Computed values

C5 Hf6 N1 [P-3m1, #164] / r2SCAN / D_calc 12.88 g/cm^3 / average nearest-neighbor distance ⟨dNN⟩ 2.282 Å / a-axis lattice constant 3.267 Å / average nearest-neighbor distance at the 6-coordinate Hf site 2.309 Å
Ge2 Hf1 Ni1 Si2 [F222, #22] / RPBE / theoretical band gap 0.0 eV
GaSe, sheet / PBEsol / directional harmonic mean hole mass ⟨1/mh*⟩⁻¹ 3.221 m₀
C3 Ta2 V1 [I4/mmm, #139], (001)-plane biaxial strain: +1.5%, cell clamped out of plane / r2SCAN / N(E) within ~0.2 eV of EF 0.409 states/eV per atom / strain-induced change in total energy 12.21 meV/atom / avg. in-plane stress (+ = tension) 11.83 GPa
Hf1 O8 Ti1 Zr2 [Cm, #8], -3.6% strain applied along the [100] axis / LDA / theoretical Eg^dir 2.953 eV
Ba1 Mo1 S3 [P63/mmc, #194] / PW91 / net spin moment 0.3 μ_B/atom
cubic tricobalt tetroxide / WC / largest atomic spin magnetic moment 2.077 μ_B [measured: ordered moment = 3.26 μB (spinel, powder, for Co, 4.2 K, neutron diffraction)]
O6 Pb2 Ta1 Y1 [Amm2, #38], +3% strain applied along the [010] axis / PET-OMAD-S (machine-learned potential) / mean atomic volume 16 A^3/atom
Mo2 S1 Se3, nanosheet / r2SCAN / directional harmonic mean hole mass ⟨1/mh*⟩⁻¹ 0.591 m₀
Ag2 Cu1 Sn1 [P-6m2, #187], at 8 GPa / MS2 / theoretical band gap 0.0 eV
Ag1 Cl2 Cu1 [P-4m2, #115], at 4 GPa / PBE+D4 / theoretical band gap 0.2 eV
In2 N7 Sc4 Y1 [R3m, #160], under biaxial strain of -3% in the (11-20) plane / PBEsol / mean atomic volume 12 A^3/atom
Nb1 Te4 W1 [P-3m1, #164] / LDA (remark: doubtful) / N(E) within ~0.4 eV of EF 0.443 states/eV per atom
As1 In4 P3 [Cm, #8] / r²SCAN+D3(BJ) / conduction-band effective mass 0.06 m₀
cadmium telluride (CdTe), -1.6% strain applied along the [001] axis / r2SCAN / mean atomic volume 35 A^3/atom [measured: unstrained CdTe (F-43m): volume = 34.01 Å³/atom (diffraction)]
K2NiC2O6 [Fdd2] / PBE+U / largest atomic spin magnetic moment 1.780 μ_B